First-principles data

Cs2GaBiH2 in Imm2 by r2SCAN+rVV10 with independent particles and r2SCAN+rVV10's gap, at long wavelengths -> zero-frequency birefringence at the independent-particle level 0.609, independent-particle refractive index in the long-wavelength limit 2.63
Cu2La2O2SSe in P4mm by HSE -> average volume per atom 17.6 Å3/atom
BeLa2O4 in Pnma by r²SCAN -> heat of formation -3.35 eV/atom
tungsten thiotetrachloride in P-1 by r2SCAN+D4 -> magnetization M 0.00 μB/atom
BCLi2 in P63/mmc by r2SCAN+rVV10 -> lowest zone-center optical phonon frequency 36 cm⁻¹, ω_max(Γ) without LO-TO splitting 1179 cm⁻¹
Ga7P7Si2 in Pmm2 by r²SCAN -> average volume per atom 20.2 Å3/atom
CuNbS2 in P63/mmc by r²SCAN -> magnetization M 0.00 μB/atom
1T-palladium ditelluride by r2SCAN+rVV10 -> average volume per atom 24.5 Å3/atom [measured: volume = 23.90 Å³/atom (113 K, diffraction)]